Calculated properties

crystal & space group & system & theory & remark & theoretical smallest direct gap [eV] & observed \\
\hline
Janus SnSSe & - & - & HSEsol & - & 1.950 & - \\
tetragonal calcium titanium trioxide perovskite & - & - & DFT-r2SCAN & - & 2.747 & CaTiO3 (orthorhombic perovskite, Pnma): smallest direct gap 3.5 eV (Gamma-Gamma, approximate) \\
BeBrCl & Pbam & ε = -3% along [001], all other strain components zero & GW (G₀W₀@PBE) & - & 8.364 & - \\
Pb$_{2}$TiSnO$_{6}$ & P4/mmm & - & DFT-HSE06 & - & 3.001 & - \\
titanium(IV) oxide & Pca2$_{1}$ & same cell size and shape as HfO$_{2}$ & PBEsol0 & - & 4.194 & unstrained TiO2 (anatase, I41/amd): smallest direct gap 3.5 eV \\
SnHfO$_{4}$ & P-42$_{1}$m & -3% uniaxial strain parallel to [110] & HSE06@PBE & - & 4.564 & - \\
ordered Ba$_{0.5}$Sr$_{0.5}$ZrO$_{3}$ & Fm-3m & under biaxial strain of +0.8% in the (111) plane & HSE06@PBE & - & 5.031 & - \\
InGa3Te4 & P3m1 & on the lattice of InGa3Se4 & DFT-HSE06 & doubtful: the step to a band edge, which was taken from another method's bands, may not hold here & 2.165 & - \\
ordered Cs$_{0.5}$Li$_{1.5}$S & P-3m1 & +2% biaxial strain in (0001), no Poisson relaxation & HSE06@PBE & - & 3.762 & - \\
YTlOSe & Pmm2 & - & DFT-r2SCAN & - & 1.666 & - \\
K$_{3}$NbO$_{8}$ & I-42m & under biaxial strain of +2.4% in the (100) plane & DFT-r2SCAN & - & 3.441 & - \\
YScN$_{2}$ & I4$_{1}$/amd & - & DFT-HSE06 & - & 0.975 & - \\
K2AgLuCl6 & Fm-3m & at 4 GPa & PBE+D3(BJ) & - & 4.169 & - \\
AlB$_{2}$N$_{3}$ & Amm2 & at 1 GPa & HSE06@PBE & - & 3.911 & - \\
Zn4SSe2Te & I-4 & +1.5% uniaxial strain along [100] & HSE06@PBE & - & 2.026 & - \\
YSc$_{2}$In$_{2}$N$_{5}$ & Imm2 & +2% biaxial strain in (001), no Poisson relaxation & DFT-HSE06 & - & 2.116 & - \\
PbCd2SeTe2 & Cm & - & optB86b-vdW+U & - & 0.905 & - \\
ordered AlSe$_{0.5}$S$_{0.5}$ & - & ultrathin sheet, same cell size and shape as Ga$_{2}$SeS & HSEsol & - & 2.834 & - \\
barium aluminum tantalate & P4/mmm & - & DFT-PBEsol & - & 1.272 & - \\
Pb$_{2}$HfSnO$_{6}$ & I4/m & - & DFT-PBEsol & - & 2.390 & - \\
In2GaAlN4 & P3m1 & -1.2% uniaxial strain along [0001] & PBE0@PBE & - & 2.189 & - \\
perovskite magnesium metagermanate & Pnma & under biaxial strain of +1% in the (001) plane & DFT (LDA) & - & 2.961 & unstrained MgGeO3 (Pbca): optical gap 5.68 eV (polycrystal, 295 K, diffuse reflectance) \\
BiSbTe$_{3}$ & - & ultrathin sheet, in-plane strain: +3.2%, biaxial & WC & - & 0.949 & - \\
Ga$_{2}$GeSiO$_{7}$ & Cm & - & revPBE & - & 3.199 & - \\